PBEsol run on Mn2FeCo (space group P4/mmm), -2% uniaxial strain along [001] finished: total DOS at the Fermi energy = 0.888 states/eV per atom, average vF = 2.450 10⁵ m/s, electron spin polarization in an energy window around EF = 73.45 %, largest on-site spin moment = 2.296 μ_B, E(ε) − E(0) = 2.576 meV per atom, uniaxial stress σ (positive in tension) = -3.755 GPa
PBE run on CdGeNAs (space group P3m1, No. 156), pressurized to 3 GPa finished: dilatation ΔV/V = -3.886 %
SCAN run on gray antimony (Sb), [0001] axis strained uniaxially by +2.4% finished: volume = 30.5 Å³ per atom [observed: unstrained Sb (R-3m): volume 30.20 Å³/atom (diffraction)]
PBE+D3(BJ) run on AlGa₃B₂P₆ (space group P6̄m2, No. 187) finished: crystal density = 3.458 g/cm^3, mean NN distance = 2.188 Å, a = 3.680 Å, c lattice constant = 18.16 Å, average nearest-neighbor distance at the 3-coordinate P site = 2.205 Å
PET-OMAD-S (machine-learned potential) run on ordered Cd₀.₅Hg₀.₅Se (space group R3m, No. 160) finished: E_form = -0.38 eV per atom
optB86b-vdW run on CdK₄AsP (space group R3m, No. 160) finished: E_form = -0.41 eV per atom
r²SCAN run on LiBaTiNbO6 (space group F-43m) finished: CBM effective mass = 0.52 m_0
PBEsol run on Hf₂LaNaO₆ (space group P4/mmm, No. 123), pressurized to 3 GPa finished: volume = 13.3 Å³ per atom
PBE+D3 run on LaAlO3 (space group Imma) finished: directionally averaged hole effective mass (harmonic mean) = 1.580 m_0
PBEsol run on iron (space group Fm3̄m, No. 225) (remark: doubtful) finished: volume = 9.9 Å³ per atom [observed: volume 11.58 Å³/atom (diffraction)]
GW (G₀W₀@PBE) run on SnHfO₄ (space group Cmmm, No. 65), (001) plane strained biaxially by +0.5% finished: calculated direct band gap = 3.873 eV
GLLB-SC run on PbCsBrCl₂ (space group P4/mmm, No. 123), (100) biaxial strain, ε∥ = -3%, ε⊥ = 0 finished: directionally averaged hole effective mass (harmonic mean) = 0.182 m_0
PBE run on ordered Cd₀.₅Zn₀.₅Te (space group P3m1, No. 156) finished: directionally averaged hole effective mass (harmonic mean) = 0.181 m_0
PBE run on Bi₃SbSe₃Te₃, isolated sheet finished: electron affinity χ = 4.86 eV
HSE06 run on ordered Mg₀.₆₂₅Zn₀.₃₇₅Se (space group R3m, No. 160) finished: calculated direct band gap = 1.426 eV
PBEsol run on VTi₃Si₃Ge (space group Pm, No. 6), (010) biaxial strain, ε∥ = +2%, ε⊥ = 0 finished: density of states within about 0.2 eV of the Fermi energy = 0.654 states/eV per atom, E(ε) − E(0) = 10.08 meV per atom, average in-plane normal stress (+ tensile, − compressive) = 5.541 GPa